Simulation summary

When orthorhombic yttrium orthotantalate (Cmc2<sub>1</sub>) (at 10 GPa) is calculated with MACE-MPA-0 (machine-learned potential), the cell volume per atom is 12.4 Å^3/atom. Measurements on YTaO4 (P2/c) at ambient pressure find a volume of 12.22 Å³/atom (diffraction).

When face-centered cubic gold is calculated with PET-OMat-S (machine-learned potential), the cell volume per atom is 17.9 Å^3/atom. In experiments on it, the volume is 16.88 Å³/atom (293 K, diffraction).

We ran CHGNet 0.3.0 (machine-learned potential) on W4GaAlC2 (P-6m2) (+0.5% uniaxial strain along [0001]) and found that its cell volume per atom is 13.4 Å^3/atom.

We ran LAK on cubic PbBF<sub>4</sub>I (F-43m) and found that its cell volume per atom is 17.4 Å^3/atom.